Simulation summary

With ensemble Monte Carlo (on r2SCAN's valleys corrected by HSE06), we obtain for Mg2GeO4 (space group Imma) (bands: hse06, direction: fastest, kelvin: 300, field: 100, length: 50) an average electron transit velocity for the first 50 nm traveled in a 100 kV/cm field of 1.08 10⁷ cm/s and a μ_e along the field (Monte Carlo) of 220 cm²/Vs.
Calculations on Al2As4SnZn (space group I-42m) (carriers: electrons) with full matrix elements in PBEsol, on HSE06's bands yield a mobility of electrons from a full-matrix-element calculation of 1500 cm²/Vs.
With r²SCAN, we obtain for Dy2O7Pb2 (space group Fd-3m) a bulk modulus B_0 of 162 GPa.
With r²SCAN, we obtain for LiNbN2 (space group Pnma) a shear modulus G of 62.7 GPa and a Young's modulus of 160 GPa.
With r²SCAN, we obtain for AlFe (space group P4/mmm) a ΔH_f of -0.3 eV per atom. Measurements on AlFe (B2, Pm-3m) find a formation enthalpy of -0.26 eV/atom.
Calculations on BaMgO6Pt2 (space group Pnma) with HSE06 yield a computed VBM–CBM gap of 2.5 eV.
Calculations on Be7Cd2Te10Zn (space group P-4m2) with HSE06 yield a computed minimum direct band gap of 2.30 eV.
With r²SCAN, we obtain for Cu2PtSc3O6 (space group P-3m1) a bulk modulus B_0 of 157 GPa.
With r²SCAN, we obtain for CCTO (CaCu3O12Ti4) (bands: r2scan) a frontier d-band width W of 0.85 eV, a magnitude of the largest tight-binding hopping matrix element of the frontier d bands of 0.052 eV and an energy spread of the frontier d-orbital levels of 0.00 eV.
With HSE06, we obtain for sulvanite Cu3S4V (space group P-43m) a computed minimum direct band gap of 2.38 eV.
With r2SCAN+U, we obtain for TlV3O8 (space group P21/m) a volume per atom of 14 Å^3/atom. When it is measured, the volume is 13.55 Å³/atom (diffraction).
With r2SCAN+rVV10, we obtain for AsCuNa2S4 (space group I-4) a net magnetization of 0.0 μ_B/atom.
Calculations on O5Pt2Zn (space group Pmn21) with PBEsol yield a net magnetization of 0.0 μ_B/atom.
With r2SCAN+rVV10, we obtain for LaTe3 (space group Cmcm) a volume per atom of 32 Å^3/atom.
With r²SCAN, we obtain for NNb13Zr (space group P4/mmm) a volumetric mass density of 8.35 g/cm³, an E_hull (compound itself excluded from the hull) of 15 meV/atom, a cohesive energy of 6.52 eV per atom and a Fermi-level density of states of 1.21 per eV per atom.
With r2SCAN+U, we obtain for BiO6VW (space group Pna21) a volumetric mass density of 8.10 g/cm³ and an E_hull (compound itself excluded from the hull) of 16 meV/atom.
With r²SCAN, we obtain for GaO4V (space group Pa-3) a net magnetization of 0.0 μ_B/atom.
Calculations on C6Cu3Ge2Li4 (space group P3) with r²SCAN yield a net magnetization of 0.0 μ_B/atom.
Calculations on B2CZr2 (space group P63/mmc) with r²SCAN yield a ρ(300 K) for 8 nm × 8 nm wire from r2SCAN of 24.9 μΩ·cm.
Calculations on NZr (space group P63/mmc) (spin-orbit: if heavy) with r²SCAN yield a phonon contribution to the resistivity at T = 300 K along the best-conducting axis of 18.27 μΩ·cm, a ρ_max/ρ_min over crystal directions of 2.56, a r2SCAN Ziman electron-phonon resistivity at 77 K, SOC-corrected where applicable of 2.08 μΩ·cm, a phonon-limited TCR at 300 K (r2SCAN, including any SOC correction) of 0.459 % per K, a Drude momentum relaxation time of electrons at 300 K in r2SCAN, with any spin-orbit coupling correction included of 29.3 fs and a plasma frequency (r2SCAN, with any SOC correction) of 2.33 eV.
Calculations on Ag2GaInTe4 (space group I-4) with r²SCAN yield a volume per atom of 32 Å^3/atom.
Calculations on the (1 0 1) facet of I3Sb2Tl (space group C2/m) with r2SCAN+rVV10 yield a surface energy per unit area of 0.2 J/m^2.
Calculations on the (2 1 1) facet of Mn3O8Ta2 (space group I41/a) with r2SCAN+U (remark: perhaps lowered by a distortion) yield a surface energy per unit area of 1.0 J/m^2.
With rev-vdW-DF2, we obtain for SbTe4 (space group R-3m) a net magnetization of 0.0 μ_B/atom.